Computed values

We ran vdW-DF3-opt2 on CoGa2 in P4/mmm and found that its average volume per atom is 14.7 Å^3/atom.
We ran PBEsol on ordered TiNiSi₀.₅Ge₀.₅ in P2₁/m, No. 11 (at a pressure of 8 GPa) and found that its average volume per atom is 12.6 Å^3/atom.
We ran r2SCAN on the tungsten molybdenum vanadium carbide WMo₃VC₅ in Amm2, No. 38 (-2% [001] uniaxial strain) and found that its average volume per atom is 10.1 Å^3/atom.
When Na₂ZnSiSe₄ in I4̄, No. 82 is calculated with HSE06, the average volume per atom is 26.0 Å^3/atom.
We ran HISS on WCo₂ intermetallic in C2/m, No. 12 (at a pressure of 6 GPa) and found that its average volume per atom is 11.4 Å^3/atom.
We ran MACE-MPA-0 (machine-learned potential) on VMnFeZn intermetallic in F4̄3m, No. 216 and found that its average volume per atom is 12.4 Å^3/atom.
We ran r2SCAN on RbCd4P2Sb in R-3m and found that its average volume per atom is 27.6 Å^3/atom.
We ran PBEsol on Mo₆RhPd intermetallic in Pm3̄, No. 200 and found that its average volume per atom is 15.0 Å^3/atom.
We ran HSE06+D3 on hexagonal close-packed Ar (at a pressure of 2 GPa) and found that its average volume per atom is 30.9 Å^3/atom.
We ran SevenNet-l3i5 (machine-learned potential) on BaSrMgGa₂P₄ in Cm, No. 8 and found that its average volume per atom is 23.3 Å^3/atom.
We ran PBEsol on the lithium oxide LiO₈ in Cm, No. 8 and found that its average volume per atom is 10.3 Å^3/atom.
We ran LDA on the manganese ruthenium selenide MnRuSe₂ in P4̄m2, No. 115 and found that its average volume per atom is 18.8 Å^3/atom.
We ran Vashishta (force field) on SiO2 in Ama2 and found that its average volume per atom is 14.6 Å^3/atom. As measured, SiO2 (P3221) has a volume of 13.03 Å³/atom (diffraction).
When SnCl3Br in Pmn21 is calculated with r²SCAN+D3(BJ) (remark: doubtful: two programs disagree under rev-vdW-DF2), the average volume per atom is 32.4 Å^3/atom.
When AuC₄P₃ in Ima2, No. 46 is calculated with r²SCAN+D3(BJ), the average volume per atom is 18.9 Å^3/atom.
When ZnGaNO in Pca2₁, No. 29 (+3% [100] uniaxial strain) is calculated with r2SCAN, the average volume per atom is 11.8 Å^3/atom.
When C8H9NSe in P-1 (+1.5% biaxial strain in the (001) plane) is calculated with PET-OMat-S+D3(BJ) (machine-learned potential), the average volume per atom is 10.2 Å^3/atom.
We ran PBEsol+D3(BJ) on ordered In₀.₅Al₀.₅P₀.₂₅As₀.₇₅ in Cmm2, No. 35 and found that its average volume per atom is 24.0 Å^3/atom.
When ordered HgS₀.₂₅Se₀.₂₅Te₀.₅ in I4̄, No. 82 (+2.4% (100) biaxial strain) is calculated with r2SCAN, the average volume per atom is 31.9 Å^3/atom.
We ran rev-vdW-DF2 on fluorite-type SrCl₂ in Fm3̄m, No. 225 and found that its average volume per atom is 28.1 Å^3/atom. Experiment gives it a volume of 28.23 Å³/atom (diffraction).
When the cobalt nickel silicide CoNiSi₂ in P2₁, No. 4 (+3.6% (010) biaxial strain) is calculated with PBEsol, the average volume per atom is 11.3 Å^3/atom.
When GaAlNSb in Pm is calculated with r2SCAN, the average volume per atom is 18.3 Å^3/atom.
When Zr₂PtNi intermetallic in P2₁/m, No. 11 is calculated with r2SCAN, the average volume per atom is 17.9 Å^3/atom.
We ran r2SCAN on ordered Cd₀.₂₅Zn₀.₇₅Se₀.₅Te₀.₅ in R3m, No. 160 and found that its average volume per atom is 27.1 Å^3/atom.
We ran HSE06 on Mn3NP in Cmcm (remark: doubtful) and found that its average volume per atom is 14.1 Å^3/atom.
When Zr₃Ir₂Cu intermetallic in Cmmm, No. 65 is calculated with PBEsol, the average volume per atom is 17.2 Å^3/atom.
When PdNi6Au2In3 in P3m1 is calculated with MACE-MPA-0 (machine-learned potential), the average volume per atom is 14.9 Å^3/atom.
We ran r²SCAN+D3(BJ) on CS₂ in Cmce, No. 64 (+4.5% (010) biaxial strain) and found that its average volume per atom is 26.9 Å^3/atom.
When SiH₂Br₂ in C2/c, No. 15 (at a pressure of 6 GPa) is calculated with rVV10, the average volume per atom is 16.4 Å^3/atom.
We ran PET-OMat-S (machine-learned potential) on IrMn intermetallic in P4/mmm, No. 123 (+1.5% (001) biaxial strain) and found that its average volume per atom is 13.6 Å^3/atom. Experimentally, unstrained IrMn (P4/mmm) has a volume of 13.53 Å³/atom (diffraction).
When Sn₂ZrS₄Te₂ in P3̄m1, No. 164 is calculated with rev-vdW-DF2, the average volume per atom is 25.7 Å^3/atom.
We ran HSEsol on WIn8 in I4/mmm and found that its average volume per atom is 22.6 Å^3/atom.